Simulation summary

compound  space group  method  result  experiment
Ir₂AcP  P6₂22, #180  DFT (PBE)  magnetic moment per atom 0.00 μ_B/atom  -
FeWP₂  P6₃/mmc, #194  r2SCAN meta-GGA  ΔE_f -0.41 eV/atom  -
MgBrCl  P3̄m1, #164  r²SCAN+rVV10  minimum optical phonon frequency at q = 0 13 cm-1; max. Gamma-point phonon frequency (incl. LO/TO splitting) 369 cm-1  -
SnPdMgLi(110) slab  F4̄3m, #216  r²SCAN+rVV10  surface energy per unit area 1.05 J/m2  -
ZrNCl(001) slab  P4/nmm, #129  band alignment in G0W0 (on r²SCAN's bands)  ionization energy (G0W0) 8.43 eV; one-shot GW electron affinity at the most stable facet 5.35 eV  -
half-Heusler RhHfSb(110) slab  -  r²SCAN+rVV10  semilocal ionization energy 4.34 eV; electron affinity (semilocal DFT) 3.10 eV  -
In₂CdAg₂S₅  P2₁, #4  r2SCAN meta-GGA  magnetic moment per atom 0.00 μ_B/atom  -
Y₂CaCF₄  P3̄m1, #164  r2SCAN meta-GGA  theoretical direct gap E_g^dir 1.30 eV  -
Ba5P3Cl  P63/mcm  r²SCAN+rVV10  density 4.69 g cm⁻³; energy above the convex hull of competing phases 33 meV/atom; cohesive energy (E_coh) 4.14 eV/atom  -
Al₂TeSe₂  Imm2, #44  HSE06+D3  magnetic moment per atom 0.00 μ_B/atom  -
B1 LaN  -  r2SCAN meta-GGA  theoretical energy band gap 0.20 eV  -
ZrCl  R3̄m, #166  vdW-DF-cx  density 4.71 g cm⁻³; N(E_F) 0.28 per eV per atom  -
CuGaCl4  P-42c  DD-r²SCANH with spin-orbit coupling  DD-r²SCANH E_g(min. direct) − E_g(fundamental) 0.01 eV  -
V₂ScCs₃O₈  P3̄m1, #164  r2SCAN meta-GGA  magnetic moment per atom 0.00 μ_B/atom  -
RbVO₈I₂  P1̄, #2  DD-r²SCANH with spin-orbit coupling  theoretical energy band gap 5.50 eV  -
Cu₅Mg₃As₄  P4mm, #99  DFT (PBE)  magnetic moment per atom 0.00 μ_B/atom  -
Rh₃Pr₂Ge₅  Ibam, #72  r2SCAN meta-GGA  ΔE_f -0.86 eV/atom  -
Ru₂DySiC  Cmcm, #63  r2SCAN meta-GGA  ΔE_f -0.70 eV/atom  -
LiSi₅BO₁₂  P1, #1  r2SCAN meta-GGA  ΔE_f -2.86 eV/atom  -
Cu₂Yb₃Te₄  F4̄3m, #216  r²SCAN+rVV10  magnetic moment per atom 0.00 μ_B/atom  -
LiIO₃  R3̄, #148  HSE06+D3  theoretical direct gap E_g^dir 4.99 eV; density 4.47 g cm⁻³; energy above the convex hull of competing phases 104 meV/atom  LiIO3 (point group 6, P63): density = 4.5 g/cm³
Ba2Ag6S5  P-1  r²SCAN+rVV10  volume per atom 22.8 Å3/atom  -
tetragonal YNbO4  I41/a  BEEF-vdW  theoretical energy band gap 3.89 eV  YNbO4 (monoclinic fergusonite, C2/c): band gap = 4.56 eV (powder, 300 K, diffuse reflectance)
Sn₂ZrO₆  Pbcn, #60  HSE06 hybrid DFT  theoretical energy band gap 4.33 eV  -